Calculated properties

formula & space group & case & functional & remark & result & lab value \\
\hline
Mg5Y & R32 & neutral Mg-on-Y antisite, 24-atom cell, Mg-rich & DFT-LDA & doubtful: it includes the strain energy of another functional's geometry & defect formation energy 0.05 eV & - \\
(10-10) NiAs-type MgSe surface & - & 10.0 Å film & BEEF-vdW & - & ionization potential 6.33 eV & - \\
titanite-type CaGe₂O₅ & C2/c, monoclinic & Na on the Ca site, 1 in 4 & r²SCAN & - & net spin moment of the cell 1 μB; largest spin moment on one atom 0.713 μB & - \\
Be2 P4 Si1 Sn1 & I-4, tetragonal & In on the Si site, 1 in 5 & r²SCAN & - & substitution energy 1.10 eV & - \\
Pt1 Rh1 Ru2 & P4mm, tetragonal & - & r²SCAN & - & lattice constant a 2.698 Å; lattice constant c 7.717 Å & - \\
As1 Ga4 N3 & Pm, monoclinic & neutral Ga vacancy (site 7 of 8), 32-atom cell & r2SCAN+rVV10+SOC & - & density of states within about 0.4 eV of the Fermi level 0.092 states/eV per atom & - \\
(010) Ca2 Cu2 Sn1 surface & C2/c, monoclinic & 5.6 Å film & HSE & doubtful: it includes the strain energy of another functional's geometry & surface energy 0.78 J/m² & - \\
Pt2NiCuAl6 & Cm & Mn substituting for Pt (next to 8 Al, 2 Cu and 1 Pt), 1 in 6 & MS-PBEl & doubtful: it includes the strain energy of another functional's geometry & substitution energy 2.88 eV & - \\
Mg4 Rb1 Sb3 & R-3m, rhombohedral & neutral Mg vacancy (3-fold site), 32-atom cell, from the pure elements & MACE-MPA-0+D3(BJ) (machine-learned potential) & - & defect formation energy 2.16 eV & - \\
W & Pm-3n & - & r2SCAN-L & doubtful & density of states within about 0.4 eV of the Fermi level 0.387 states/eV per atom & - \\
(010) La3 Ni1 Si3 surface & Imm2, orthorhombic & 4.3 Å film & EV93 & - & theoretical band gap 0.00 eV & - \\
LaPd2Al2 & P4/nmm & neutral Pd-on-Al antisite (4-fold site), 30-atom cell, from the pure elements & GGA-PBEsol & - & defect formation energy 0.59 eV & - \\
D019 MoCo₃ & P6₃/mmc, hexagonal & - & r²SCAN & doubtful: it includes the strain energy of another functional's geometry & energy of formation 0.11 eV per atom & formation enthalpy = -21.2 kJ/mol (298 K, solid-electrolyte emf data) \\
Cu1 In1 Se8 Ti4 & I-4m2, tetragonal & neutral Se vacancy (next to 1 In and 3 Ti), 28-atom cell & r2SCAN+rVV10 & - & density of states within about 0.4 eV of the Fermi level 0.333 states/eV per atom; spin polarisation near the Fermi level 80.37 %; net spin moment of the cell 7.863 μB; largest spin moment on one atom 0.877 μB & - \\
Ba1 Ge2 O7 Zn2 & Cmcm, orthorhombic & - & GGA-PBEsol & - & energy of formation -1.93 eV per atom & - \\
(001) Cu1 Pt2 surface & Cmcm, orthorhombic & 5.8 Å film & r2SCAN+SOC & - & work function 5.38 eV & - \\